Computed values

Calculations on ordered Si0.5Ge0.5 (Imm2) with DFT-PBEsol yield a polycrystalline transverse sound velocity of 3.798 km s⁻¹ and a Debye temperature from elastic constants of 451.4 K.
With HSE06@PBE, we obtain for HgB2ZrO6 (R-3) a calculated energy gap of 3.88 eV.
Calculations on Ni2Si (Pnma) with DFT-PBE yield a DOS within ~0.4 eV of EF of 0.420 states/eV per atom.
With MACE-MPA-0 (machine-learned potential), we obtain for rock-salt ZrN a modulus of rigidity (Hill average) of 127.1 GPa, an isotropic Young's modulus in the Voigt–Reuss–Hill (VRH) scheme of 326.0 GPa, an elastic stiffness coefficient c11 of 482.9 GPa, an elastic stiffness coefficient c12 of 133.6 GPa, an elastic stiffness coefficient c44 of 102.5 GPa and a νH of 0.283. When it is measured, the shear modulus is 160 GPa, the Young's modulus is 510 GPa (fcc), the C11 is 471 GPa (295 K, neutron scattering), the C12 is 88 GPa (rock salt), the C44 is 138 GPa (rock salt) and the Poisson's ratio is 0.22 (sound velocity).
Calculations on In2GaAlP4 (P3m1) with DFT-PBE yield a hole eff. mass (directional harmonic avg.) of 0.230 m_e.
Calculations on zinc-blende ZnS (under uniaxial strain of -2.4% in the [110] direction) with DFT-PBE (remark: without LO-TO splitting) yield a highest-frequency Γ mode without LO–TO splitting of 268 1/cm. Measurements on unstrained ZnS (F-43m) find a highest zone-centre phonon of 277.5 cm⁻¹ (16 K, Raman scattering).
With DFT-PBE, we obtain for ZrO2 (P42/nmc) a bulk modulus B0 of 167 GPa. Experiment gives ZrO2 (phase not stated) a bulk modulus of 212 GPa.
With PET-OMAD-S (machine-learned potential), we obtain for ZrSnSe4 (Cmmm) (at 6 GPa) a volume of 24.4 A^3/atom.